Simulation summary

Compound	Space group	Case	Method	Remark	Result	experiment
Cr2MnC2	Pnma, No. 62	-	r²SCAN	-	largest atomic moment 2.75 μB; magnetisation 0.00 T; size of the spin polarisation at Fermi level 0.00 %; lead of parallel spins over the best other order -35 meV per magnetic atom	-
MgTi2CN2	P-3m1, No. 164	-	r²SCAN	-	energy of formation -1.3 eV per atom	-
BaCu2O2	I41/amd, No. 141	N incorporated on the O sublattice	the study of a defect (r2SCAN, against HSE06's band edges)	-	defect's formation energy in mid-gap, under the growth that favours it 3.15 eV	-
Zr5Te4	I4/m, No. 87	(110) slab	PET-MAD, on structures that it relaxed and DFT didn't	on (110), nearest to Zr	barrier to splitting gaseous N2 by a learned potential, which relaxed the structures 3.56 eV; energy of N2's fragments side by side by a learned potential, which relaxed the structures -2.84 eV	-
CaLa2Y2W2O12	C2/m	(11-2) surface	r²SCAN	-	surface energy 0.8 J/m²	-
TiAgAl	P2/m, No. 10	-	r²SCAN	-	volume 17 Å³ per atom	-
PbHg6Al8Te20	P1, No. 1	-	r2SCAN+rVV10	-	bulk modulus 32 GPa	-
K5(CN2)2(NH2)	Pccn, No. 56	-	r2SCAN+rVV10	-	density 2.13 g/cm³; energy above competing phases 12 meV/atom; cohesive energy 4.05 eV/atom	-
NaLi3V4O12	P1, No. 1	spin polarization neglected	r²SCAN	-	density 2.96 g/cm³; cohesive energy 5.43 eV/atom	-
Nb7Pd4Pt12Au4	C2/m, No. 12	-	r²SCAN	-	shear modulus 94 GPa; Young's modulus 250 GPa	-
K2YNi4Ge4	I4/mmm, No. 139	-	r2SCAN+rVV10	-	energy of formation -0.4 eV per atom	-
Ca2ZrO3	P63/mmc, No. 194	-	HSE	-	calculated band gap 1.1 eV	-
alpha-AgSO4	C2/c, No. 15	-	r2SCAN+rVV10	-	energy of formation -1.1 eV per atom	-
Y12ScMg45	R3m, No. 160	-	r²SCAN	-	volume 25 Å³ per atom	-
CaAg2GeSe4	I-42m, No. 121	-	r²SCAN	-	energy of formation -0.7 eV per atom	-
YCo3B2	P6/mmm, No. 191	-	r²SCAN	-	largest atomic moment 0.62 μB; magnetisation 0.00 T; size of the spin polarisation at Fermi level 0.00 %; lead of parallel spins over the best other order -16 meV per magnetic atom	-
SrTeO3	P21/c, No. 14	-	r2SCAN+rVV10	-	volume 17 Å³ per atom	SrTeO3 (C2): volume 17.89 Å³/atom (295 K, diffraction)
foordite (SnNb2O6)	-	(100) slab	r²SCAN	-	ionization potential 5.5 eV	-
Al2Nb6O11	P-3m1, No. 164	-	r²SCAN	-	net moment 0.0 μB per atom	-
CaNdAlO4	Cmcm, No. 63	-	r²SCAN	-	volume 12 Å³ per atom	-
ZnBe2N2	P-3m1, No. 164	-	derived from a search for surface states (r2SCAN)	-	share of the crystal's semilocal gap that the face keeps 73 %	-
NaPaPd6	P4/mmm, No. 123	-	r²SCAN	-	volume 17 Å³ per atom	-
Cs4Sn4Ge5	I4mm, No. 107	-	r2SCAN+rVV10	-	calculated band gap 1.6 eV	-
ScZrAs2	R-3m, No. 166	(10-14) slab	r²SCAN	-	work function 3.7 eV	-
Ag15AuHg3In5	P-3m1, No. 164	-	r²SCAN	-	energy of formation 0.0 eV per atom	-
YN	P63/mmc	(0001) surface	r²SCAN	-	ionization potential 3.6 eV	-
Co3Be2Al	P-3m1, No. 164	-	r²SCAN	-	calculated band gap 0.0 eV	-
NaMo6Sb2	I4/mmm, No. 139	-	r²SCAN	-	bulk modulus 115 GPa	-
Li3CaLuSiN4	P21/m	-	r²SCAN	-	net moment 0.0 μB per atom	-
HgBe7Te8	P-42m, No. 111	-	r²SCAN	-	bulk modulus 57 GPa	-
KTlLa4O4Te3	Cmmm, No. 65	-	r²SCAN	-	net moment 0.0 μB per atom	-
norbergite-type Al3BO6	-	ion: Cu, by: interstitial, directions: 1	HSE06 (on a learned potential's structures, which DFT didn't relax again where its forces were small, with any size correction from that potential's own relaxations, and in HSE06's lattice)	-	migration barrier for interstitial Cu along the easiest path, by HSE06 1.44 eV	-